DFT results

crystal & symmetry & case & theory & average volume per atom [Å3/atom] & expt. \\
\hline
Na3Si2B6 & P-3m1 & - & DFT (r2SCAN) & 13 & - \\
CaO7Te2 & Imma & - & DFT (r2SCAN) & 14 & - \\
copper aluminum oxide (Cu2Al2O5) & Pna2_1 & - & r²SCAN+U & 9 & - \\
magnesium gallium telluride (Mg15GaTe16) & C2/m & - & DFT (r2SCAN) & 34 & - \\
HfN6RbSc2Ti2 & P-3m1 & - & DFT (r2SCAN) & 12 & - \\
iron nickel telluride (FeNi2Te) & Amm2 & - & DFT (r2SCAN) & 15 & - \\
Sc-Co-Ga compound ScCoGa & Pnma & - & DFT (r2SCAN) & 16 & - \\
Mo4AgB4Sb & I-42m & - & DFT (r2SCAN) & 13 & - \\
Pt2BiSb3 & R-3 & - & DFT (r2SCAN) & 24 & - \\
RhPt2P6 & Pbca & - & DFT (r2SCAN) & 16 & - \\
WMoO6 & P21/c & - & r²SCAN+rVV10 & 12 & - \\
HfN & P63/mmc & no spin & DFT (r2SCAN) & 12 & HfN (Fm-3m): volume = 11.53 Å³/atom (diffraction) \\
B12BeH12 & I4/mcm & - & DFT (r2SCAN) & 12 & - \\
Rb4InHfZr2SbO12 & P3m1 & - & DFT (r2SCAN) & 14 & - \\
cesium calcium bismuth antimonide (Cs2Ca2BiSb) & Pmma & - & r²SCAN+rVV10 & 44 & - \\
Sc-Ir-Al compound Sc2Ir3Al9 & Cmcm & - & DFT (r2SCAN) & 16 & - \\
lanthanum gallium niobium oxide (La3Ga5NbO14) & C2 & - & DFT (r2SCAN) & 13 & - \\
yttrium bismuth tungsten nitride (YBiW2N6) & R3 & - & hybrid DFT (HSE06) & 13 & - \\
hexagonal tungsten disilicide & P6_222 & - & hybrid DFT (HSE06) & 13 & WSi2 (I4/mmm): volume = 13.48 Å³/atom (diffraction) \\
strontium calcium vanadium oxide (Sr2Ca3V3O13) & P-6 & - & r²SCAN+U & 14 & - \\
platinum gallium silicide (Pt3GaSi5) & Pmn2_1 & - & DFT (r2SCAN) & 16 & - \\
Co-Cu-Be compound CoCu3Be8 & R3m & - & DFT (r2SCAN) & 9 & - \\
barium beryllium oxide (BaBeO2) & R-3c & - & HSEsol & 15 & - \\
Ti-Re compound Ti5Re4 & P-3m1 & - & DFT (r2SCAN) & 15 & - \\
strontium bismuth aluminum oxide (Sr3Bi2Al2O3) & P-62c & - & r²SCANh & 25 & - \\
palladium boride (Pd7B4) & C2/c & - & DFT (r2SCAN) & 12 & - \\
monoclinic gallium(II) telluride & - & - & HSE06+D3 & 29 & volume = 29.94 Å³/atom (diffraction) \\
C3La8N12 & P-31m & - & hybrid DFT (HSE06) & 18 & - \\
Ti3MoGa4 & I4/mmm & - & DFT-PBEsol & 15 & - \\
Sc-Rh-In compound Sc2RhIn & Fm-3m & - & DFT (r2SCAN) & 19 & - \\
Cu3K2Li3O12P3Rb & P1 & - & hybrid DFT (HSE06) & 13 & - \\
Fe-Pd-Pb compound FePd6Pb2 & I4/mmm & - & DFT (r2SCAN) & 17 & - \\